Compound & Symmetry & experimental value & Functional & Cell volume per atom [A^3/atom] \\
\hline
orthorhombic NiGe & Pnma & volume = 13.40 Å³/atom (diffraction) & MACE-MPA-0 (machine-learned potential) & 13.7 \\